Computed values

[r2SCAN] Ti2PdAuGa4 (Amm2): mean density of states in a window of roughly ±0.2 eV centred on E_F = 0.666 states/eV per atom
[vdW-DF3-opt1] tetragonal VAs2 (vanadium diarsenide) (I4/mmm, #139): single-crystal elastic constant C13 = 100.0 GPa, single-crystal elastic constant C33 = 77.98 GPa, single-crystal elastic constant C44 = 56.52 GPa, ν_VRH = 0.297, longitudinal acoustic velocity (polycrystalline average) = 4.594 km/s, S-wave velocity of the polycrystalline material = 2.468 km/s
[MACE-MPA-0 (machine-learned potential)] epsilon-titanium(II) oxide: mean atomic volume = 10.3 Å^3/atom [measured: TiO (Fm-3m): volume 9.89 Å³/atom (diffraction)]
[PBEsol] Ti2CoPd3Ge3 (Amm2): length of lattice vector a = 3.701 Å, lattice parameter b = 11.09 Å, unit cell dimension c = 6.479 Å, theoretical density = 8.639 g/cc, mean NN distance = 2.513 Å
[MACE-MPA-0 (machine-learned potential)] hexagonal FeAg2Al3Ga3 (P-62m, #189): compression modulus = 80 GPa
[PBEsol] CoAs2O6 (P-31m): net spin moment = 0.33 μB/atom
[MS-PBEl] tetragonal CaPtGa6 (P4/mmm, #123): mean density of states in a window of roughly ±0.2 eV centred on E_F = 0.310 states/eV per atom
[HSE06] trigonal Fe3Co4Ni3 (P3m1, #156): calculated energy band gap = 0.00 eV
[r2SCAN] orthorhombic CsMg3CdP3 (Pmm2, #25), lattice fixed to that of CsMg3CdAs3 (remark: doubtful): average electron effective mass = 0.26 m₀
[r2SCAN] tetragonal RhCo3Ni2Pt6 (I4/mmm, #139): net spin moment = 0.96 μB/atom
[r2SCAN] hexagonal HfPtSi (P-62m, #189), lattice fixed to that of TiPtSi: G_VRH = 125.8 GPa, Hill Young's modulus E_H = 329.2 GPa, single-crystal elastic constant C11 = 441.2 GPa, single-crystal elastic constant C12 = 212.6 GPa, single-crystal elastic constant C13 = 214.1 GPa, single-crystal elastic constant C33 = 417.4 GPa
[PBEsol] rhombohedral Rb2Au6SnSi (R3m, #160) (remark: doubtful: two programs disagree under PBEsol): index of refraction at 193 nm = 1.027
[PBEsol] WO3 (P-421m) (remark: doubtful): harmonic mean of the directional hole effective masses = 1.700 m₀
[PET-OMat-S (machine-learned potential)] rhombohedral TiW2Mo3Co7 (R3m, #160): mean atomic volume = 12.7 Å^3/atom
[PBEsol] trigonal Nb4Al2BC (P312, #149), lattice fixed to that of Nb4Ga2BC: mean density of states in a window of roughly ±0.4 eV centred on E_F = 0.364 states/eV per atom
[optB86b-vdW] Cu2ZnPbS2Se2 (Fmm2) (remark: doubtful: it includes the strain energy of another functional's geometry): ΔH_f = -0.37 eV per atom
[PET-OMat-S (machine-learned potential)] monoclinic HfV3O8 (C2/m, #12) (remark: without LO-TO splitting): maximum zone-center phonon frequency (no LO-TO splitting) = 774 cm-1
[PBEsol] orthorhombic VMnIrRh (Pmmm, #47), (001)-plane biaxial strain: +1.5% (remark: doubtful): atomic orbital magnetic moment (most magnetic element) = 0.035 μB, strain-induced change in total energy = 7.589 meV atom⁻¹, direction-averaged in-plane stress σ_ip (positive for tension) = 6.061 GPa
[rev-vdW-DF2] trigonal Hf3SSe5 (P31m, #157): ΔH_f = -1.41 eV per atom
[HISS] tetragonal NbAs (niobium monoarsenide) (I4_1md, #109): mean atomic volume = 17.1 Å^3/atom [measured: volume 17.39 Å³/atom (diffraction)]
[r2SCAN+D3(BJ)] AsO2 (Pmna): theoretical density = 4.571 g/cc, mean NN distance = 1.791 Å, length of lattice vector a = 5.917 Å, lattice parameter b = 4.899 Å, unit cell dimension c = 5.360 Å, ⟨d_NN⟩ (As site, 2-fold coordination) = 1.784 Å
[PBEsol] orthorhombic Sc3HfCo4 (Pmmm, #47), (010)-layered antiferromagnetic order (remark: doubtful): mean density of states in a window of roughly ±0.4 eV centred on E_F = 0.683 states/eV per atom, highest spin moment of any atom = 0.000 μB, spin polarization near the Fermi level = 17.02 %
[rev-vdW-DF2] trigonal NbPt3S8 (P-3m1, #164), (0001)-plane biaxial strain: +1.2%: mean density of states in a window of roughly ±0.4 eV centred on E_F = 0.243 states/eV per atom, strain-induced change in total energy = 3.187 meV atom⁻¹, direction-averaged in-plane stress σ_ip (positive for tension) = 2.260 GPa
[HSE06] CuFeBr2I2 (P1), +2% biaxial strain in the (001) plane, other dimensions held (remark: doubtful): harmonic mean of the directional hole effective masses = 2.499 m₀
[mBJ] rock-salt SnTe (Fm-3m), +1.5% uniaxial strain along [111]: median energy of optical excitations = 1.579 eV
[LDA] hemusite (Cu6SnMoS8), shear strain of +5.4% between the [110] and [001] directions: calculated E_g (direct) = 0.618 eV
[SG4] KRuO3 (Pm-3m): compression modulus = 184 GPa
[r2SCAN+D3(BJ)] GaAlSe2 (P-6m2): mean atomic volume = 24.7 Å^3/atom
[PBEsol] tetragonal NbW8 (I4/mmm, #139): mean density of states in a window of roughly ±0.2 eV centred on E_F = 0.406 states/eV per atom
[PET-OMat-S (machine-learned potential)] rhombohedral FeCo5Pd (R3m, #160): lowest optical-branch frequency at the BZ center (negative for an imaginary mode) = 47.21 cm-1
[MACE-MPA-0 (machine-learned potential)] cubic Pb6SiS8 (F-43m, #216): G_VRH = 11.40 GPa, Hill Young's modulus E_H = 27.76 GPa, single-crystal elastic constant C11 = 28.47 GPa, single-crystal elastic constant C12 = 10.32 GPa, single-crystal elastic constant C44 = 13.28 GPa, ν_VRH = 0.217
[PBEsol] rhombohedral AgSbSn (R-3m, #166): ΔH_f = 0.05 eV per atom